Calculated properties

When PtCuSn$_{2}$ (space group P$\bar{3}$m1, No. 164) (biaxially strained by +1% in the (0001) plane) is calculated with PET-OMat-S (machine-learned potential), the average volume per atom is 20 Å3/atom.

In experiments on RbF (Fm-3m), the volume is 22.43 Å³/atom (diffraction). We ran PBE on rocksalt RbF and found that its average volume per atom is 24 Å3/atom.

Measurements on unstrained AlF3 (R-3c) find a volume of 10.92 Å³/atom (diffraction). We ran r²SCAN+D3(BJ) on ReO3-type AlF$_{3}$ (biaxially strained by -2% in the (001) plane) and found that its average volume per atom is 11 Å3/atom.

When HfW$_{3}$C$_{4}$ (space group P$\bar{4}$3m, No. 215) is calculated with PBE, the average volume per atom is 14 Å3/atom.

We ran PBEsol on ordered Sc$_{0.25}$In$_{0.25}$Al$_{0.5}$N (space group I$\bar{4}$, No. 82) (+1.2% uniaxial strain parallel to [001]) and found that its average volume per atom is 12 Å3/atom.

We ran PBE on Sc$_{4}$YN$_{5}$ (space group I4/mmm, No. 139) (-0.5% uniaxial strain parallel to [001]) and found that its average volume per atom is 12 Å3/atom.

Experimentally, HfN (Fm-3m) has a volume of 11.53 Å³/atom (diffraction). When rocksalt HfN (space group Fm$\bar{3}$m, No. 225) is calculated with PBE, the average volume per atom is 12 Å3/atom.

As measured, Na2O (Fm-3m) has a volume of 14.25 Å³/atom (diffraction). When Na2O (space group Fm-3m) is calculated with MACE-MPA-0 (machine-learned potential), the average volume per atom is 15 Å3/atom.

We ran PBE on ordered In$_{0.5}$Al$_{0.5}$P$_{0.5}$As$_{0.5}$ (space group Pmm2, No. 25) (1 GPa) and found that its average volume per atom is 24 Å3/atom.

We ran PBEsol on Fe$_{3}$CoPtNi (space group P4mm, No. 99) (biaxially strained by -0.5% in the (001) plane) and found that its average volume per atom is 12 Å3/atom.

When Al$_{3}$As$_{2}$PO$_{12}$ (space group C2, No. 5) is calculated with r²SCAN, the average volume per atom is 13 Å3/atom.

When InCuGa$_{2}$O$_{4}$ (space group P$\bar{6}$m2, No. 187) (biaxially strained by +1.6% in the (10$\bar{1}$0) plane) is calculated with r²SCAN, the average volume per atom is 12 Å3/atom.

When Sb2Te3 (R-3m) is measured, the volume is 31.97 Å³/atom (302 K, diffraction). We ran r²SCAN+D3(BJ) on Sb$_{2}$Te$_{3}$ (space group C2/m, No. 12) and found that its average volume per atom is 33 Å3/atom.

We ran PET-OMat-S (machine-learned potential) on PtNiGe$_{2}$ (space group Pmc2$_{1}$, No. 26) (-3% uniaxial strain parallel to [001]) and found that its average volume per atom is 15 Å3/atom.

We ran PBE on BaMgSe2 (space group R-3m) (at 6 GPa) and found that its average volume per atom is 26 Å3/atom.

We ran PET-OMat-S (machine-learned potential) on Re$_{3}$V$_{3}$Pt$_{2}$ (space group P$\bar{6}$m2, No. 187) and found that its average volume per atom is 15 Å3/atom.

We ran PBEsol on ordered Zr$_{0.5}$Hf$_{0.5}$O$_{2}$ (space group P2$_{1}$/c, No. 14) (-2.25% uniaxial strain parallel to [001]) and found that its average volume per atom is 13 Å3/atom.

When SnS (Pnma) is measured, the volume is 24.19 Å³/atom (diffraction). We ran r²SCAN+rVV10 on α-SnS and found that its average volume per atom is 25 Å3/atom.

We ran PBE on Mn$_{2}$AlO$_{4}$ (space group Imma, No. 74) (biaxially strained by +1.5% in the (001) plane) and found that its average volume per atom is 11 Å3/atom.

When WNb (space group Pm-3m) (at 4 GPa) is calculated with LDA, the average volume per atom is 16 Å3/atom.

We ran PBEsol on ordered Ta$_{0.5}$Nb$_{0.5}$P (space group Cm, No. 8) and found that its average volume per atom is 16 Å3/atom.

When Ag$_{2}$CrOF$_{4}$ (space group Cmc2$_{1}$, No. 36) is calculated with PBE+U, the average volume per atom is 15 Å3/atom.

We ran PBE+D3(BJ) on TiMo2ReS8 (space group P3m1) (+3% biaxial strain parallel to (0001)) and found that its average volume per atom is 18 Å3/atom.

We ran PBE on Ag$_{2}$InTaO$_{5}$ (space group P4mm, No. 99) (5 GPa) and found that its average volume per atom is 14 Å3/atom.